Simulation summary

Sn2Te (space group P6_3/mmc); GGA-PBEsol; volume: 29 Å³/atom
rhombohedral double perovskite TaBiBa2O6; DFT-LDA; volume: 15 Å³/atom
AlGaInScSe6 (space group R3); MS1; volume: 25 Å³/atom
NaKFrSb (space group P-3m1); vdW-DF-cx; volume: 42 Å³/atom
Ga2In3P4As (space group I-4m2), at p = 1.5 GPa; HSE; volume: 23 Å³/atom
ordered Sn0.375Ge0.3125Si0.3125 (space group P3m1), +2% (0001) biaxial strain; r²SCAN; volume: 27 Å³/atom
SnPb2STe2 (space group I4/mmm); GGA-PBEsol; volume: 30 Å³/atom
Sc2S3 (space group Fddd), uniaxially strained by -0.8% along [001]; GGA-PBEsol; volume: 20 Å³/atom
Pb7Nb10 (space group P-31m); HSE; volume: 21 Å³/atom
Zr3HfSb2P2 (space group P3m1); HSE; volume: 21 Å³/atom
CoNi7Si2Ge2 (space group Pm), +2% biaxial strain in the (010) plane; r²SCAN; volume: 11 Å³/atom
Ni8PtFeMn2 (space group Cm), -0.8% (100) biaxial strain; r²SCAN; volume: 11 Å³/atom
Zn3Pt2Ce (space group P6/mmm), -2% (0001) biaxial strain; MACE-MPA-0 (machine-learned potential); volume: 17 Å³/atom
Al4GaBP6 (space group P3m1); LAK; volume: 19 Å³/atom
full-Heusler GaCo2Ti; r²SCAN; volume: 12 Å³/atom [lab value: volume = 12.50 Å³/atom (diffraction)]
θ-CuAl2 (space group I4/mcm), uniaxially strained by -1.5% along [100]; DFT-LDA; volume: 14 Å³/atom [lab value: unstrained CuAl2 (I4/mcm): volume = 14.96 Å³/atom (diffraction)]
monoclinic ZrO2 (space group P21/c), -1.5% uniaxial strain along [001]; r²SCAN; volume: 12 Å³/atom [lab value: unstrained ZrO2 (P21/c): volume = 11.72 Å³/atom (diffraction)]
LaAuZnSb2 (space group P3m1); HSE; volume: 28 Å³/atom
CuMg7O8 (space group R-3m), at p = 10 GPa; GGA-PBEsol; volume: 9 Å³/atom
SnSiO3 (space group Cmcm); vdW-DF (remark: doubtful: it relaxed to a cell whose proportions differ from the given one's by over 8%); volume: 12 Å³/atom
CuPd7 (space group Fmmm); GFN1-xTB (tight binding); volume: 15 Å³/atom
AlSc5ZrAs2 (space group Amm2); PET-MAD-S 1.6 (machine-learned potential); volume: 21 Å³/atom
SnAg3Pt4 (space group I4/mmm), +2.4% (110) biaxial strain; r²SCAN; volume: 17 Å³/atom
Sn3Al3Rh4Ir2 (space group Pmmm); r²SCAN; volume: 15 Å³/atom
PCl5 (space group P21/c); rVV10; volume: 27 Å³/atom
KSbCl4 (space group C2/m); rev-vdW-DF2; volume: 30 Å³/atom
W5Ti2 (space group C2/m), uniaxially strained by +0.8% along [010]; r²SCAN; volume: 16 Å³/atom
Mn2Fe5Ni (space group P4mm); GGA-PBEsol; volume: 11 Å³/atom
Rb2HCl (space group P4/mmm); DFT-LDA; volume: 30 Å³/atom
Zn6MgTe7 (space group R3m); PET-MAD-S 1.6+D3(BJ) (machine-learned potential); volume: 29 Å³/atom
AlPt2Mg (space group P4/mmm), uniaxially strained by -0.5% along [001]; DFT-LDA; volume: 15 Å³/atom
Sc5Co4Pd (space group P4/mmm); MACE-MPA-0 (machine-learned potential); volume: 16 Å³/atom